Relaxed structures from a DFT study of Ir on Bi's site in SrBi2Ta2O9 (Cmc21)

They can include metastable forms and reference structures, such as a clean host or a free molecule. Learned potentials proposed many of the starting structures, and made any amorphous part.

A periodic cell (Bi35IrO162Sr18Ta36, charge -2), relaxed in r2SCAN:
252
Lattice="12.5713 8.3291 0 12.5713 -8.3291 0 0 0 -16.6749" pbc="T T T"
Ir 6.081 1.31 -16.421
Bi 17.634 -1.246 -16.328
Bi 7.492 -0.987 -16.267
Bi 20.13 1.588 -16.298
Bi 7.548 4.286 -16.281
Bi 17.608 4.405 -16.308
O 10.484 -2.695 -15.519
O 14.668 -2.69 -15.51
O 2.137 0.069 -15.468
O 23.021 0.075 -15.518
O 10.428 2.84 -15.526
O 14.703 2.853 -15.522
O 10.865 -5.496 -15.405
O 14.376 -5.496 -15.368
O 10.926 0.056 -15.415
O 14.287 0.058 -15.404
O 10.89 5.601 -15.407
O 14.283 5.61 -15.399
O 18.851 -2.704 -15.13
O 6.256 -2.625 -15.086
O 18.88 0.093 -15.124
O 18.854 2.89 -15.118
O 6.346 2.798 -15.032
O 6.071 0.103 -14.733
O 8.643 -0.947 -14.17
O 12.556 -7.167 -14.093
O 12.575 -1.618 -14.066
O 16.532 -1.002 -14.112
O 21.199 1.788 -14.127
O 12.57 3.911 -14.096
O 16.525 4.507 -14.115
O 8.636 4.559 -14.094
Ta 10.48 -6.92 -14.011
Sr 12.571 -4.151 -14.004
Ta 10.483 -1.358 -14.027
Ta 14.689 -1.372 -14.008
Ta 2.147 1.412 -13.976
Sr 12.591 1.396 -13.978
Ta 10.486 4.169 -14.021
Ta 14.687 4.181 -14.015
Sr 12.583 6.967 -13.986
O 3.918 1.803 -13.66
Bi 17.537 -4.473 -13.595
Bi 17.614 1.22 -13.55
Bi 7.521 -4.294 -13.539
Bi 20.096 -1.601 -13.528
Bi 5.021 -1.491 -13.523
Bi 7.49 1.254 -13.488
O 14.687 -2.857 -12.743
O 10.431 -2.835 -12.748
O 2.057 -0.095 -12.716
O 23.026 -0.07 -12.734
O 10.46 2.702 -12.731
O 14.679 2.695 -12.746
O 10.864 -5.591 -12.621
O 14.163 -5.589 -12.602
O 14.28 -0.052 -12.619
O 10.861 -0.041 -12.619
O 10.881 5.5 -12.627
O 14.282 5.494 -12.611
O 18.816 -2.873 -12.332
O 6.315 -2.835 -12.313
O 18.876 -0.08 -12.343
O 6.291 2.712 -12.273
O 18.843 2.699 -12.349
O 6.254 -0.088 -12.194
O 16.486 -4.579 -11.32
O 8.615 -4.539 -11.335
O 12.542 -3.882 -11.287
O 21.19 -1.78 -11.345
O 16.529 1.015 -11.345
O 12.583 1.63 -11.3
O 12.549 7.173 -11.281
Sr 12.547 -6.961 -11.211
Ta 10.466 -4.159 -11.237
Ta 14.655 -4.187 -11.242
O 3.931 -1.771 -11.198
Sr 12.576 -1.381 -11.211
O 8.626 1.014 -11.228
Ta 10.467 1.379 -11.223
Ta 14.682 1.382 -11.233
Sr 12.565 4.154 -11.206
Ta 10.466 6.925 -11.236
Ta 14.664 6.927 -11.215
Bi 17.615 -1.221 -10.783
Bi 5.014 1.542 -10.762
Bi 20.11 1.582 -10.77
Bi 7.501 4.331 -10.793
Bi 17.6 4.37 -10.763
Bi 7.546 -1.207 -10.734
O 10.432 -2.683 -9.958
O 14.681 -2.696 -9.966
O 23.006 0.077 -9.959
O 10.478 2.862 -9.957
O 14.694 2.862 -9.966
O 2.086 0.084 -9.949
O 10.862 -5.491 -9.845
O 14.238 -5.495 -9.835
O 10.896 0.056 -9.834
O 14.283 0.058 -9.843
O 10.859 5.604 -9.838
O 14.228 5.6 -9.832
O 18.833 -2.69 -9.561
O 18.882 0.087 -9.573
O 6.295 2.858 -9.556
O 18.842 2.876 -9.564
O 6.306 -2.683 -9.541
O 6.269 0.086 -9.505
O 16.532 -1.008 -8.558
O 21.187 1.784 -8.556
O 16.518 4.562 -8.57
O 12.553 -7.185 -8.523
Ta 10.465 -6.919 -8.457
Ta 14.659 -6.917 -8.453
O 12.581 -1.631 -8.524
Ta 14.686 -1.378 -8.463
O 8.637 -0.985 -8.509
O 3.932 1.782 -8.534
O 12.575 3.919 -8.51
Ta 10.464 4.181 -8.45
Ta 14.673 4.187 -8.458
O 8.619 4.541 -8.528
Sr 12.564 -4.145 -8.433
Ta 10.481 -1.367 -8.45
Sr 12.587 1.406 -8.431
Sr 12.562 6.955 -8.431
Bi 7.542 -4.343 -7.983
Bi 17.599 -4.346 -7.992
Bi 20.116 -1.578 -7.981
Bi 5.041 -1.543 -7.991
Bi 7.553 1.223 -8
Bi 17.615 1.199 -7.978
O 10.47 -2.851 -7.183
O 14.695 -2.855 -7.187
O 2.109 -0.067 -7.179
O 23.019 -0.071 -7.184
O 10.461 2.697 -7.184
O 14.705 2.704 -7.19
O 10.872 -5.603 -7.062
O 14.246 -5.604 -7.062
O 10.899 -0.046 -7.06
O 14.286 -0.05 -7.072
O 10.879 5.504 -7.062
O 14.28 5.507 -7.063
O 6.306 -2.858 -6.784
O 18.841 -2.875 -6.785
O 6.299 -0.097 -6.795
O 18.885 -0.099 -6.785
O 6.308 2.688 -6.801
O 18.848 2.686 -6.785
O 16.52 -4.574 -5.806
O 8.63 -4.535 -5.774
O 3.956 -1.753 -5.77
O 21.202 -1.765 -5.786
O 8.644 1.002 -5.758
O 16.542 1.015 -5.791
O 12.595 1.646 -5.755
O 12.574 7.192 -5.758
Ta 10.481 -4.167 -5.67
Ta 14.681 -4.177 -5.677
O 12.582 -3.913 -5.747
Ta 2.108 -1.391 -5.68
Sr 12.597 -1.395 -5.664
Ta 10.488 1.38 -5.678
Ta 14.694 1.383 -5.683
Sr 12.588 4.164 -5.662
Ta 10.476 6.938 -5.679
Sr 12.571 -6.945 -5.649
Bi 7.558 -1.244 -5.25
Bi 17.619 -1.219 -5.178
Bi 5.035 1.557 -5.23
Bi 20.123 1.581 -5.189
Bi 7.535 4.333 -5.206
Bi 17.602 4.35 -5.191
O 10.472 -2.693 -4.408
O 14.742 -2.702 -4.413
O 2.101 0.077 -4.398
O 23.043 0.084 -4.403
O 10.482 2.864 -4.408
O 14.705 2.856 -4.407
O 10.886 -5.494 -4.284
O 14.266 -5.493 -4.282
O 10.918 0.065 -4.293
O 14.298 0.056 -4.298
O 10.892 5.62 -4.289
O 14.283 5.617 -4.29
O 6.298 0.068 -4.074
O 6.308 -2.673 -4.013
O 18.868 -2.674 -4.014
O 18.886 0.105 -4.003
O 6.322 2.84 -4.04
O 18.85 2.884 -4.002
O 3.953 1.76 -3.08
O 12.585 -7.167 -2.957
O 12.61 -1.657 -3.039
O 8.676 -0.975 -3.023
O 16.538 -1.009 -2.997
O 21.206 1.781 -3.01
O 12.605 3.943 -2.996
O 8.647 4.536 -2.998
O 16.534 4.553 -3.029
Ta 10.477 -6.919 -2.892
Ta 14.688 -6.923 -2.897
Sr 12.589 -4.159 -2.861
Ta 10.518 -1.357 -2.9
Ta 14.683 -1.378 -2.901
Sr 12.627 1.422 -2.906
Ta 10.501 4.194 -2.906
Ta 14.685 4.196 -2.893
Sr 12.593 6.968 -2.872
Bi 7.622 1.232 -2.604
Bi 7.528 -4.293 -2.401
Bi 20.129 -1.597 -2.413
Bi 5.014 -1.519 -2.436
Bi 17.623 1.21 -2.409
Bi 17.599 -4.417 -2.31
O 10.5 -2.842 -1.626
O 14.636 -2.833 -1.618
O 2.118 -0.069 -1.618
O 23.034 -0.072 -1.624
O 10.563 2.732 -1.632
O 14.718 2.709 -1.628
O 10.884 -5.603 -1.505
O 14.329 -5.594 -1.496
O 11.048 -0.067 -1.543
O 14.287 -0.045 -1.517
O 10.907 5.519 -1.517
O 14.285 5.511 -1.505
O 6.235 0.037 -1.41
O 18.872 -2.889 -1.216
O 6.287 -2.824 -1.244
O 18.891 -0.108 -1.227
O 6.427 2.661 -1.236
O 18.855 2.693 -1.226
O 8.823 0.889 -0.505
O 16.568 -4.329 -0.259
O 8.636 -4.541 -0.232
O 12.584 -3.957 -0.165
O 3.953 -1.793 -0.241
O 21.217 -1.796 -0.224
O 16.548 1.003 -0.226
Ta 10.575 1.376 -0.152
O 12.624 1.658 -0.192
O 12.591 7.202 -0.177
Sr 12.6 -6.924 -0.075
Ta 10.485 -4.166 -0.119
Ta 14.73 -4.175 -0.107
Ta 2.125 -1.365 -0.099
Sr 12.622 -1.43 -0.092
Ta 14.705 1.38 -0.12
Sr 12.597 4.177 -0.099
Ta 10.482 6.933 -0.116

A periodic cell (Bi35IrO162Sr18Ta36, charge -1, atomic moments summing to 0.9 μB), relaxed in r2SCAN:
252
Lattice="12.5713 8.3291 0 12.5713 -8.3291 0 0 0 -16.6749" pbc="T T T"
Ir 5.913 1.418 -16.474
Bi 7.6 -1.3 -16.29
Bi 17.608 -1.24 -16.327
Bi 20.116 1.557 -16.291
Bi 7.546 4.341 -16.268
Bi 17.596 4.33 -16.305
O 10.458 -2.696 -15.527
O 14.655 -2.697 -15.507
O 2.131 0.059 -15.473
O 23.021 0.07 -15.518
O 10.434 2.838 -15.524
O 14.696 2.85 -15.52
O 10.849 -5.502 -15.397
O 14.394 -5.502 -15.375
O 10.913 0.046 -15.398
O 14.269 0.049 -15.4
O 10.889 5.598 -15.406
O 14.259 5.603 -15.401
O 6.308 -2.708 -15.103
O 18.838 -2.677 -15.124
O 6.307 0.057 -15.105
O 18.864 0.087 -15.116
O 18.84 2.856 -15.101
O 6.313 2.858 -15.049
O 8.633 -1.03 -14.152
O 12.556 -7.159 -14.097
O 12.57 -1.645 -14.067
O 16.518 -1.003 -14.111
O 21.194 1.766 -14.11
O 12.566 3.904 -14.093
O 8.629 4.56 -14.122
O 16.515 4.554 -14.117
Ta 10.484 -6.932 -14.008
Sr 12.581 -4.177 -14.002
Ta 10.488 -1.38 -14.013
Ta 14.677 -1.383 -14.006
Ta 2.169 1.408 -13.987
Sr 12.577 1.39 -13.983
Ta 10.479 4.171 -14.02
Ta 14.668 4.179 -14.015
Sr 12.575 6.973 -13.99
O 3.953 1.761 -13.694
Bi 17.548 -4.463 -13.599
Bi 7.544 -4.357 -13.515
Bi 5.028 -1.557 -13.527
Bi 20.086 -1.583 -13.518
Bi 7.542 1.231 -13.508
Bi 17.597 1.201 -13.54
O 10.447 -2.861 -12.744
O 14.69 -2.861 -12.732
O 2.038 -0.095 -12.731
O 23.033 -0.084 -12.736
O 10.446 2.695 -12.741
O 14.683 2.692 -12.745
O 10.861 -5.607 -12.615
O 14.197 -5.597 -12.61
O 10.861 -0.056 -12.62
O 14.261 -0.059 -12.62
O 10.87 5.492 -12.625
O 14.253 5.486 -12.62
O 6.295 -2.872 -12.331
O 18.816 -2.887 -12.334
O 6.28 -0.101 -12.333
O 18.86 -0.096 -12.331
O 6.315 2.694 -12.303
O 18.834 2.676 -12.327
O 3.937 -1.771 -11.359
O 8.615 -4.556 -11.327
O 16.493 -4.596 -11.286
O 12.549 -3.909 -11.285
O 21.184 -1.777 -11.335
O 8.617 1.003 -11.316
O 16.514 0.998 -11.335
O 12.565 1.63 -11.307
O 12.556 7.165 -11.283
Sr 12.557 -6.965 -11.219
Ta 10.468 -4.177 -11.23
Ta 14.658 -4.196 -11.235
Sr 12.568 -1.402 -11.208
Ta 10.468 1.376 -11.229
Ta 14.671 1.373 -11.233
Sr 12.562 4.153 -11.204
Ta 10.46 6.92 -11.233
Ta 14.657 6.927 -11.237
Bi 17.597 -1.235 -10.765
Bi 5 1.57 -10.78
Bi 7.507 4.328 -10.784
Bi 17.6 4.336 -10.752
Bi 7.537 -1.213 -10.743
Bi 20.104 1.555 -10.747
O 10.435 -2.697 -9.96
O 14.673 -2.706 -9.96
O 2.109 0.067 -9.957
O 23.011 0.069 -9.96
O 10.454 2.851 -9.959
O 14.683 2.851 -9.964
O 10.864 -5.505 -9.839
O 14.234 -5.509 -9.837
O 14.262 0.05 -9.844
O 10.872 0.051 -9.841
O 10.861 5.596 -9.84
O 14.265 5.597 -9.844
O 6.296 -2.691 -9.552
O 18.83 -2.696 -9.555
O 6.263 0.085 -9.55
O 18.864 0.078 -9.559
O 6.285 2.861 -9.563
O 18.835 2.861 -9.553
O 16.516 -1.011 -8.554
O 3.932 1.776 -8.56
O 21.186 1.768 -8.551
O 16.518 4.546 -8.558
O 12.558 -7.2 -8.525
Ta 10.466 -6.933 -8.453
Ta 14.66 -6.928 -8.456
O 12.565 -1.637 -8.524
Ta 10.466 -1.378 -8.452
Ta 14.669 -1.383 -8.458
O 8.619 -1.004 -8.549
O 12.57 3.917 -8.523
Ta 10.456 4.177 -8.451
Ta 14.669 4.177 -8.455
O 8.614 4.545 -8.534
Sr 12.562 -4.155 -8.432
Sr 12.57 1.397 -8.429
Sr 12.565 6.942 -8.433
Bi 7.537 -4.352 -7.968
Bi 17.595 -4.349 -7.99
Bi 5.031 -1.563 -7.973
Bi 20.107 -1.58 -7.974
Bi 7.531 1.213 -7.989
Bi 17.596 1.196 -7.97
O 10.45 -2.86 -7.184
O 14.681 -2.861 -7.183
O 2.11 -0.08 -7.181
O 23.022 -0.083 -7.182
O 10.452 2.691 -7.186
O 14.689 2.693 -7.188
O 10.87 -5.612 -7.062
O 14.253 -5.614 -7.062
O 10.873 -0.056 -7.063
O 14.267 -0.057 -7.066
O 10.873 5.494 -7.061
O 14.268 5.495 -7.064
O 6.298 -2.873 -6.772
O 18.833 -2.876 -6.777
O 6.282 -0.106 -6.781
O 18.87 -0.102 -6.774
O 6.3 2.686 -6.798
O 18.837 2.676 -6.774
O 8.62 -4.556 -5.775
O 16.513 -4.571 -5.782
O 3.946 -1.774 -5.776
O 21.194 -1.767 -5.78
O 8.62 1 -5.767
O 16.522 1 -5.78
O 12.57 7.182 -5.753
Ta 10.47 -4.18 -5.672
Ta 14.669 -4.185 -5.673
O 12.566 -3.921 -5.748
Sr 12.573 -1.4 -5.661
Ta 10.466 1.375 -5.678
Ta 14.676 1.377 -5.677
O 12.574 1.633 -5.749
Sr 12.573 4.153 -5.654
Ta 10.469 6.927 -5.675
Ta 14.669 6.93 -5.676
Sr 12.567 -6.955 -5.648
Bi 7.535 -1.238 -5.206
Bi 17.605 -1.225 -5.186
Bi 5.029 1.573 -5.196
Bi 20.106 1.562 -5.192
Bi 7.538 4.326 -5.2
Bi 17.592 4.348 -5.177
O 10.445 -2.702 -4.408
O 14.703 -2.707 -4.407
O 2.1 0.07 -4.396
O 23.035 0.077 -4.402
O 10.457 2.855 -4.407
O 14.692 2.852 -4.402
O 10.875 -5.502 -4.281
O 14.251 -5.501 -4.281
O 10.874 0.056 -4.289
O 14.274 0.05 -4.291
O 10.88 5.606 -4.284
O 14.267 5.604 -4.287
O 6.29 -2.681 -3.988
O 18.859 -2.679 -4.006
O 6.282 0.077 -4.002
O 18.87 0.09 -3.995
O 6.328 2.85 -4.023
O 18.839 2.867 -3.993
O 3.944 1.778 -3.078
O 12.577 -7.176 -2.952
O 12.571 -1.644 -3.022
O 8.639 -0.992 -2.991
O 16.521 -1.025 -2.983
O 21.196 1.777 -2.997
O 12.577 3.919 -2.976
O 8.63 4.549 -3.002
O 16.519 4.562 -2.99
Ta 10.472 -6.93 -2.892
Ta 14.684 -6.926 -2.891
Sr 12.578 -4.161 -2.858
Ta 10.496 -1.375 -2.898
Ta 14.665 -1.379 -2.9
Sr 12.587 1.403 -2.89
Ta 10.477 4.178 -2.896
Ta 14.668 4.187 -2.887
Sr 12.577 6.958 -2.87
Bi 7.6 1.181 -2.512
Bi 7.535 -4.341 -2.411
Bi 17.585 -4.337 -2.368
Bi 4.997 -1.551 -2.373
Bi 20.124 -1.576 -2.42
Bi 17.605 1.202 -2.404
O 10.477 -2.857 -1.627
O 14.592 -2.834 -1.622
O 2.123 -0.08 -1.619
O 23.023 -0.086 -1.627
O 10.479 2.695 -1.63
O 14.693 2.701 -1.624
O 10.872 -5.615 -1.499
O 14.315 -5.6 -1.492
O 10.963 -0.07 -1.525
O 14.264 -0.051 -1.513
O 10.885 5.498 -1.507
O 14.258 5.504 -1.505
O 6.347 2.688 -1.275
O 6.301 -2.857 -1.211
O 18.856 -2.86 -1.226
O 6.276 -0.063 -1.21
O 18.884 -0.097 -1.216
O 18.842 2.685 -1.213
O 16.556 -4.281 -0.299
O 8.728 0.864 -0.33
O 8.621 -4.536 -0.224
O 12.566 -3.964 -0.155
O 3.934 -1.836 -0.235
O 21.204 -1.79 -0.21
O 16.525 1.005 -0.227
O 12.592 1.643 -0.19
O 12.58 7.201 -0.183
Sr 12.599 -6.928 -0.068
Ta 10.48 -4.181 -0.116
Ta 14.725 -4.173 -0.114
Ta 2.108 -1.378 -0.099
Sr 12.599 -1.432 -0.091
Ta 10.516 1.36 -0.128
Ta 14.679 1.371 -0.117
Sr 12.581 4.159 -0.099
Ta 10.477 6.929 -0.115

A periodic cell (Bi35IrO162Sr18Ta36, charge +1, atomic moments summing to 0.9 μB), relaxed in r2SCAN:
252
Lattice="12.5713 8.3291 0 12.5713 -8.3291 0 0 0 -16.6749" pbc="T T T"
Bi 7.431 -1.114 -16.352
Bi 17.585 -1.16 -16.266
Bi 20.099 1.6 -16.305
Bi 17.584 4.39 -16.299
Bi 7.625 4.47 -16.278
Ir 5.136 1.951 -16.063
O 10.488 -2.705 -15.508
O 14.75 -2.719 -15.509
O 2.041 0.044 -15.523
O 23.072 0.086 -15.51
O 10.44 2.856 -15.515
O 14.705 2.855 -15.509
O 10.922 -5.499 -15.406
O 14.195 -5.506 -15.391
O 10.881 0.056 -15.397
O 14.284 0.051 -15.396
O 10.879 5.605 -15.398
O 14.265 5.591 -15.413
O 6.217 0.451 -15.299
O 6.227 -2.564 -15.113
O 18.874 -2.611 -15.084
O 18.86 0.152 -15.092
O 18.86 2.936 -15.106
O 6.335 3.017 -14.981
O 3.964 1.748 -14.436
O 12.596 -1.623 -14.079
O 16.532 -0.983 -14.097
O 8.607 -0.95 -14.112
O 21.212 1.799 -14.105
O 12.571 3.918 -14.082
O 8.635 4.591 -14.096
O 16.514 4.591 -14.064
O 12.626 -7.186 -14.031
Ta 10.471 -6.91 -14.013
Ta 14.662 -6.934 -14.044
Sr 12.577 -4.132 -13.974
Ta 10.436 -1.356 -14.017
Ta 14.674 -1.369 -14.005
Sr 12.578 1.392 -13.982
Ta 10.483 4.183 -14.001
Ta 14.666 4.184 -14.005
Sr 12.582 6.954 -14
Bi 7.532 -4.301 -13.511
Bi 4.94 -1.571 -13.47
Bi 20.135 -1.494 -13.503
Bi 17.593 1.248 -13.495
Bi 7.527 1.284 -13.502
Bi 17.595 -4.196 -13.411
O 2.218 -0.064 -12.751
O 10.452 -2.839 -12.738
O 14.713 -2.848 -12.731
O 23.032 -0.064 -12.744
O 10.453 2.704 -12.735
O 14.687 2.705 -12.734
O 10.892 -5.595 -12.626
O 14.399 -5.609 -12.63
O 10.878 -0.051 -12.621
O 14.288 -0.049 -12.61
O 10.894 5.508 -12.615
O 14.257 5.514 -12.623
O 6.258 -0.067 -12.382
O 6.271 -2.855 -12.326
O 18.866 -2.813 -12.308
O 18.877 -0.056 -12.312
O 6.28 2.726 -12.295
O 18.856 2.707 -12.319
O 8.63 -4.534 -11.338
O 16.559 -4.472 -11.272
O 12.599 -3.937 -11.331
O 3.949 -1.79 -11.344
O 21.208 -1.753 -11.322
O 8.624 1.014 -11.314
O 16.53 1.024 -11.313
O 12.577 1.635 -11.303
O 12.599 7.22 -11.326
Sr 12.593 -6.921 -11.215
Ta 10.475 -4.168 -11.236
Ta 14.686 -4.161 -11.217
Sr 12.575 -1.393 -11.213
Ta 10.476 1.377 -11.228
Ta 14.674 1.382 -11.223
Sr 12.582 4.153 -11.204
Ta 10.485 6.94 -11.233
Ta 14.662 6.942 -11.229
Bi 7.532 -1.188 -10.763
Bi 17.6 -1.185 -10.712
Bi 5.025 1.598 -10.701
Bi 20.122 1.575 -10.734
Bi 17.601 4.336 -10.729
Bi 7.565 4.358 -10.689
O 10.491 -2.699 -9.961
O 14.677 -2.686 -9.953
O 2.132 0.091 -9.963
O 23.053 0.085 -9.958
O 10.463 2.861 -9.96
O 14.688 2.865 -9.956
O 10.884 -5.491 -9.845
O 14.288 -5.492 -9.84
O 10.886 0.058 -9.839
O 14.274 0.062 -9.833
O 10.897 5.618 -9.845
O 14.277 5.62 -9.838
O 6.307 -2.675 -9.552
O 6.273 0.111 -9.567
O 18.851 -2.664 -9.527
O 18.884 0.109 -9.531
O 6.319 2.878 -9.507
O 18.855 2.88 -9.538
O 8.631 -0.996 -8.576
O 21.206 1.782 -8.553
O 8.638 4.561 -8.564
O 12.585 -7.173 -8.521
Ta 10.481 -6.919 -8.452
O 12.58 -1.626 -8.514
Ta 10.479 -1.37 -8.452
O 16.525 -0.992 -8.548
O 3.961 1.779 -8.537
O 12.577 3.927 -8.523
Ta 10.492 4.181 -8.45
O 16.526 4.552 -8.539
Ta 14.678 -6.923 -8.443
Sr 12.577 -4.147 -8.424
Ta 14.673 -1.368 -8.443
Sr 12.578 1.401 -8.426
Ta 14.678 4.179 -8.446
Sr 12.576 6.96 -8.42
Bi 7.556 -4.327 -7.963
Bi 5.032 -1.566 -7.976
Bi 7.552 1.22 -7.956
Bi 17.612 -4.327 -7.929
Bi 20.119 -1.544 -7.942
Bi 17.608 1.231 -7.95
O 10.453 -2.849 -7.178
O 14.698 -2.849 -7.172
O 2.119 -0.078 -7.183
O 23.028 -0.071 -7.176
O 10.466 2.702 -7.178
O 14.692 2.701 -7.177
O 10.883 -5.598 -7.061
O 14.277 -5.6 -7.06
O 10.883 -0.055 -7.062
O 14.274 -0.05 -7.053
O 10.876 5.506 -7.062
O 14.267 5.502 -7.061
O 6.307 -2.862 -6.771
O 18.851 -2.855 -6.751
O 6.281 -0.1 -6.791
O 18.878 -0.077 -6.756
O 18.855 2.696 -6.764
O 6.316 2.69 -6.726
O 8.629 -4.543 -5.766
O 16.527 -4.546 -5.76
O 3.955 -1.774 -5.777
O 21.196 -1.784 -5.75
O 8.639 0.984 -5.778
O 16.529 1.017 -5.765
Sr 12.572 -6.95 -5.653
Ta 10.476 -4.169 -5.671
Ta 14.676 -4.176 -5.666
O 12.578 -3.914 -5.742
Ta 10.485 1.373 -5.67
Ta 14.675 1.372 -5.665
O 12.577 1.63 -5.745
Ta 10.475 6.931 -5.669
Ta 14.678 6.924 -5.673
O 12.572 7.185 -5.738
Sr 12.586 -1.397 -5.645
Sr 12.574 4.153 -5.649
Bi 7.544 -1.214 -5.216
Bi 17.595 -1.205 -5.179
Bi 5.026 1.562 -5.18
Bi 20.124 1.565 -5.185
Bi 17.607 4.331 -5.2
Bi 7.535 4.351 -5.149
O 10.468 -2.694 -4.389
O 14.696 -2.706 -4.385
O 2.119 0.077 -4.408
O 23.026 0.08 -4.394
O 10.448 2.849 -4.402
O 14.674 2.849 -4.4
O 10.881 -5.498 -4.282
O 14.265 -5.505 -4.288
O 10.912 0.047 -4.279
O 14.284 0.045 -4.274
O 10.874 5.601 -4.285
O 14.28 5.603 -4.284
O 6.31 -2.693 -3.994
O 18.807 -2.689 -3.97
O 6.284 0.096 -4.035
O 18.884 0.091 -3.983
O 18.846 2.868 -3.992
O 6.279 2.872 -3.91
O 12.574 -7.189 -2.964
O 16.532 -0.977 -3.008
O 8.652 -0.943 -2.988
O 3.945 1.767 -3.017
O 21.198 1.785 -2.992
O 12.568 3.921 -2.971
O 8.62 4.545 -2.989
O 16.523 4.512 -3.003
Ta 10.469 -6.92 -2.894
Ta 14.666 -6.936 -2.897
Sr 12.579 -4.161 -2.882
O 12.607 -1.654 -2.929
Ta 10.494 -1.364 -2.886
Ta 14.696 -1.387 -2.873
Sr 12.593 1.399 -2.868
Ta 10.471 4.174 -2.896
Ta 14.672 4.171 -2.896
Sr 12.568 6.942 -2.883
Bi 7.52 -4.331 -2.425
Bi 4.995 -1.586 -2.446
Bi 20.078 -1.575 -2.413
Bi 7.522 1.155 -2.388
Bi 17.606 1.216 -2.409
Bi 17.592 -4.445 -2.347
O 14.839 -2.891 -1.605
O 10.474 -2.849 -1.609
O 2.103 -0.086 -1.629
O 23.014 -0.064 -1.611
O 10.475 2.7 -1.62
O 14.685 2.687 -1.623
O 10.894 -5.592 -1.502
O 14.276 -5.605 -1.515
O 10.914 -0.05 -1.502
O 14.29 -0.07 -1.485
O 10.852 5.501 -1.506
O 14.261 5.49 -1.512
O 6.268 -0.192 -1.325
O 6.274 -2.891 -1.22
O 18.856 -2.928 -1.202
O 18.864 -0.104 -1.205
O 18.847 2.68 -1.214
O 6.201 2.559 -1.008
O 8.646 0.97 -0.269
O 8.635 -4.542 -0.192
O 12.643 -3.9 -0.198
O 3.939 -1.795 -0.245
O 21.195 -1.78 -0.171
O 16.532 1.008 -0.201
O 12.581 1.631 -0.172
O 12.553 7.16 -0.215
Sr 12.572 -6.97 -0.111
Ta 10.461 -4.175 -0.114
Ta 14.651 -4.2 -0.097
Sr 12.575 -1.383 -0.074
Ta 10.481 1.382 -0.117
Ta 14.682 1.382 -0.107
Sr 12.565 4.155 -0.1
Ta 10.493 6.934 -0.116
Ta 14.676 6.92 -0.127
O 16.508 -4.857 -0.032
